Computed values

Ti₂Co₇, thin (001)-oriented layer, about 12 Å thick, with copper in place of the outermost cobalt
functional: DFT (PBEsol)
total magnetic moment per atom: 0.52 Bohr magnetons per atom

Ti2PdS6 (space group P-1)
functional: r2SCAN+D3(BJ)
ΔEf: -1.08 eV atom⁻¹

Fe3Al2Si3 (space group P-1)
functional: r2SCAN meta-GGA
cell length a: 4.561 Å
b: 6.267 Å
lattice parameter c: 7.391 Å
experimental value: a = 4.618, b = 6.325, c = 7.481 Å (polycrystal, 98% dense, powder XRD, on the paper's own axes)

Hf2PtS3Se3 (space group Cm), sheet, 2 layers
functional: HISS
effective mass of electrons: 0.40 m_0

Rh₅Al (space group P4/mmm, no. 123), (110) face, d_slab = 7.7 Å
functional: DFT (PBEsol)
electronic DOS in a window of about ±0.2 eV centered on the Fermi energy: 1.522 states/eV per atom

GaTaO₄ (space group Pnc2, no. 30), neutral point defect Vac(Ga), periodic cell with 24 atoms
functional: DD-r2SCANH
calculated maximum bandgap in the neighbourhood of the Fermi energy: 2.672 eV
calculated energy separation between the highest filled and lowest empty states: 2.352 eV
total magnetization of the cell: 3 μB
maximum site-projected spin moment: 0.800 μB
experimental value: undoped GaTaO4 (P2/c): band gap 4.61 eV (powder, diffuse reflectance)

Sc3In7 (space group P-1), Hf substituting for Sc (next to 10 In and 2 Sc), 1 in 9
functional: WC
electronic DOS in a window of about ±0.4 eV centered on the Fermi energy: 0.518 states/eV per atom

BaAuSn (space group P6₃/mmc, no. 194), (112̄0) face, d_slab = 7.0 Å
functional: HSE06 hybrid DFT
remark: doubtful: it includes the strain energy of another functional's geometry
surface energy γ: 0.67 J/m²

Cs₂PdTeO₆ (space group P3̄m1, no. 164), neutral point defect Krᵢ, periodic cell with 30 atoms
functional: HSE06 hybrid DFT
calculated maximum bandgap in the neighbourhood of the Fermi energy: 3.652 eV
calculated energy separation between the highest filled and lowest empty states: 3.652 eV

VNCl₄ (space group P1̄, no. 2), point defect Si(N), site fraction 1/6
functional: HSE06+D3(BJ)
remark: doubtful: differences from other cells or methods may come from unequal k-meshes, smearings or other settings
maximum site-projected spin moment: 1.909 μB

TiSnS₃Se (space group P3m1, no. 156), neutral point defect Vac(S) (site 2 of 6), relative to the pure elements, supercell of 36 atoms
functional: DFT-LDA
remark: doubtful: it includes the strain energy of another functional's geometry
E_f: 1.74 eV

CaSc2Pt3 (space group P4/mmm), Cd substituting for Ca, 1 in 4
functional: DFT (PBEsol)
ΔE_sub: 0.87 eV

La₉ScSn₂ (space group P4/mmm, no. 123), neutral point defect Laᵢ, relative to the pure elements, supercell of 24 atoms
functional: DFT-LDA
remark: doubtful: it includes the strain energy of another functional's geometry
E_f: 1.86 eV

Hf₂Ti₂SSe₇ (space group P3m1, no. 156), neutral point defect S(Se) (site 5 of 7), periodic cell with 36 atoms
functional: rVV10
electronic DOS in a window of about ±0.4 eV centered on the Fermi energy: 0.292 states/eV per atom

CoGa₄Al (space group I4/mcm, no. 140), point defect Sn(Al), site fraction 1/4
functional: DFT-LDA
remark: doubtful: it includes the strain energy of another functional's geometry
ΔE_sub: 0.98 eV

SrLa4Te5 (space group I4/mmm), neutral Sr interstitial, 30-atom cell, from the pure elements
functional: N12
remark: doubtful: it includes the strain energy of another functional's geometry
E_f: 3.63 eV

MgCd2Se3 (space group C2)
functional: HSE06 hybrid DFT
calculated band gap Eg: 1.45 eV

Ca₃Ir₂Si₄ (space group C2/m, no. 12), point defect Na(Ca) (8-fold site), site fraction 1/9
functional: DFT (PBEsol)
ΔE_sub: 1.41 eV

Fe₂PtPdNi₂ (space group P4/mmm, no. 123)
functional: DFT (PBEsol)
C13: 180.6 GPa
C33: 281.3 GPa
C44: 121.1 GPa
maximum site-projected spin moment: 2.823 μB
Poisson's ratio from the Hill-averaged bulk and shear moduli: 0.320
isotropic aggregate VP: 5.335 km s⁻¹

Ba2PdZn4Ge3 (space group C222), Ga substituting for Zn (site 3 of 3), 1 in 12
functional: r2SCAN meta-GGA
cell length a: 6.380 Å
b: 6.390 Å
lattice parameter c: 10.47 Å
average distance from the impurity site to the 5 nearest atoms: 2.603 Å
atomic volume change ΔΩ/Ω0: 0.363 %

V2Mo2C3 (space group C2/m), (001) surface, 5.1 Å film
functional: DFT (PBEsol)
calculated band gap Eg: 0.00 eV

InGaP2 (space group R-3m), (11-20) surface, 9.9 Å film
functional: DFT-LDA
electron affinity: 4.39 eV

Ti₄Co₇Ge₆ (space group Im3̄m, no. 229), point defect Hf(Ti), site fraction 1/8
functional: PET-OMat-S (machine-learned potential)
ΔE_sub: -0.28 eV

Co₂PtNi₄ (space group Imm2, no. 44), (010) face, d_slab = 7.0 Å
functional: DFT (PBEsol)
electronic DOS in a window of about ±0.2 eV centered on the Fermi energy: 1.400 states/eV per atom
spin polarization near the Fermi level: -74.23 %
maximum site-projected spin moment: 1.953 μB

Sc₄AsTe₄ (space group I4/m, no. 87)
functional: WC
remark: doubtful: it includes the strain energy of another functional's geometry
ΔEf: -1.21 eV atom⁻¹

Ba4N2HBr (space group R-3m), (11-20) surface, 8.0 Å film
functional: HISS
electron affinity: 1.00 eV

KGaPH (space group P3m1), As substituting for P, 11.1% As
functional: HISS
remark: doubtful: differences from other cells or methods may come from unequal k-meshes, smearings or other settings
calculated maximum bandgap in the neighbourhood of the Fermi energy: 3.121 eV
calculated energy separation between the highest filled and lowest empty states: 3.121 eV

Mo₂Co₃Si₄ (space group Imm2, no. 44), (010) face, d_slab = 11.6 Å
functional: r2SCAN meta-GGA
average nearest-neighbor distance ⟨dNN⟩: 2.292 Å
slab thickness between the outermost nuclei: 9.690 Å
shortest interatomic contact: 2.198 Å

Zr₄SiGe₇ (space group Cm, no. 8)
functional: r2SCAN meta-GGA
V/N: 18.1 Å3/atom

Ba₂HgAsSb (space group P2₁/m, no. 11), (100) face, d_slab = 15.3 Å
functional: DFT (PBEsol)
surface energy γ: 0.31 J/m²

defect wurtzite HC₂N₃
functional: DFT (PBEsol)
calculated maximum bandgap in the neighbourhood of the Fermi energy: 4.284 eV
calculated energy separation between the highest filled and lowest empty states: 4.284 eV

NbPt₁₂Al₃ (space group P4/mmm, no. 123), neutral point defect Vac(Pt) (site 4 of 5), relative to the pure elements, supercell of 32 atoms
functional: r2SCAN+SOC
remark: doubtful: it includes the strain energy of another functional's geometry
E_f: 1.61 eV